compound  space group  case  experiment  method  remark  result
MoRe16OsAs42  Cm  -  -  HSE  -  calculated electronic band gap 0.0 eV
KNH2  P21/m  -  -  r²SCAN  -  net spin moment 0.0 μB/atom
SmOsGe  I4/mmm  -  -  r²SCAN  -  ΔEf -0.6 eV per atom
N-apatite (Gd5Si3O12N)  -  -  -  r²SCAN  the magnetic order is undecided  net spin moment 0.0 μB/atom
YPu2  P6/mmm  -  -  r²SCAN  -  shear modulus μ 22 GPa; modulus of elasticity 56 GPa
ZnBe2N2  R-3m  -  -  r²SCAN  -  incompressibility 171 GPa
KSi2Se4  C2/m  -  -  r2SCAN+rVV10  -  net spin moment 0.0 μB/atom
Ba4Pt6O19(2 1 1) surface  I23  -  -  r²SCAN  -  surface energy γ 1.3 J/m^2
YScTiO5  Pnma  -  -  HSE  -  ΔEf -3.5 eV per atom
BeGaAsTe  P2221  -  -  r2SCAN+rVV10  -  calculated electronic band gap 1.8 eV
Mn7As8  Fm-3m  -  -  r²SCAN  -  volume 18 A^3/atom
AuIn2  Fm-3m  -  density 10.3 g/cm³  MS2  -  ρ 10.14 g/cm3; DOS(EF) 0.34 per eV per atom
Cu3AsS4  P-43m  -  Cu3AsS4 (Pmn21): smallest direct gap 1.44 eV (optical and photocurrent spectra); Cu3AsS4 (phase not stated): band gap 1.24 eV (298 K), density 4.37 g/cm³ (298 K, pycnometric)  HSE06+D3  -  calculated minimum vertical gap between the valence and conduction bands 1.18 eV; calculated band gap with SOC 1.14 eV; ρ 3.71 g/cm3; formation energy ΔEcp relative to the most competing phases 292 meV/atom
CsBa3Mg7Al9N16(1 0 0) surface  P1  -  -  r²SCAN  may be polar  surface energy γ 1.4 J/m^2
GeO2  I4/m  -  GeO2 (rutile type, P42/mnm): bulk modulus 265 GPa (K' fixed at 4, high-pressure X-ray diffraction)  GGA-PBEsol  -  incompressibility 135 GPa
Ba3Ag2Sc2O5Te2  I4/mmm  -  -  r²SCAN  -  volume 20 A^3/atom
ThNiCu  Pnma  -  -  GGA-PBEsol  -  incompressibility 117 GPa
Co6GeSi(11-20) surface  R-3m  -  -  r²SCAN  -  O adsorption energy (r2SCAN) -0.24 eV
γ-CsPbCl3  -  ion: Cl, by: vacancy, directions: 3  -  r2SCAN+rVV10 (on a learned potential's structures, which DFT didn't relax again where its forces were small, with any size correction from that potential's own relaxations)  -  activation barrier for chlorine vacancy migration in three dimensions 0.24 eV
SrY2Zr6N9  P-31m  -  -  r²SCAN  -  ΔEf -1.9 eV per atom
Ba2YO3  P-3m1  -  -  r2SCAN+rVV10  -  shear modulus μ 56 GPa; modulus of elasticity 142 GPa
Li2ThGe2(0 0 1) surface  I4/mmm  -  -  RPBE  -  RPBE ΔE_ads(*H) -1.01 eV; NH adsorption energy (RPBE) -0.75 eV; difference in adsorption energy (H minus NH) calculated with the RPBE functional -0.26 eV
BeAl2O4  Fd-3m  -  BeAl2O4 (Pnma): band gap 9.0 eV (single crystal, 300 K, estimate from VUV reflection and luminescence excitation spectra)  DD-RSH-CAM  -  calculated electronic band gap 10.7 eV
(XeF2)(TeF6)  R-3  (11-20) surface plane  -  r2SCAN+rVV10  -  surface energy γ 0.0 J/m^2
Hf6Pb4B3(0001) surface  R-3m  -  -  r²SCAN  on (0001), next to Pb  Ea(H2(g) dissociative adsorption, r2SCAN) 1.02 eV; transition-state (TS) energy for H2 splitting at the r2SCAN level 1.02 eV; H2 dissociated-state energy with the fragments next to each other (r2SCAN meta-GGA) 0.47 eV
CuMg2AlSe4  I-42m  -  -  a learned potential, on slabs that it relaxed and DFT didn't  -  average surface energy of the equilibrium crystal shape from slabs relaxed with a machine-learned potential rather than DFT 0.64 J/m^2; area fraction of the dominant facet family in the Wulff shape (MLIP-relaxed slabs, no DFT relaxation) 40 %; equilibrium morphology flatness from MLFF-optimised slabs without DFT re-optimisation 1; Wulff shape elongation (MLIP-relaxed slabs, no DFT relaxation) 1.15; Wulff particle sphericity Ψ (surface slabs relaxed by a machine-learning force field, not DFT) 0.93
LaBr2  P-3m1  -  -  r2SCAN+rVV10  the magnetic order is undecided  maximum local moment m_max 0.34 μ_B; net magnetization 0.00 T; absolute DOS spin polarization at EF 0.00 %; energy gain of the FM state over the most stable alternative spin configuration -1 meV per magnetic atom
Li3GdN2  Ia-3  -  -  HSE  -  calculated minimum vertical gap between the valence and conduction bands 3.28 eV; calculated band gap with SOC 3.02 eV
Rb2MgZn2Si2H10  P-1  -  -  r²SCAN  -  net spin moment 0.0 μB/atom
Li2Be8C3N2  R-3m  Va_N^{×} defect, N-rich conditions  -  r²SCAN  -  defect formation enthalpy ΔHf 5.6 eV
inverse spinel NiFe2O4(1 0 3) surface  Imma  -  -  r²SCAN  -  surface energy γ 1.6 J/m^2
NiTi17N18  P4/mmm  -  -  r²SCAN  -  shear modulus μ 198 GPa; modulus of elasticity 485 GPa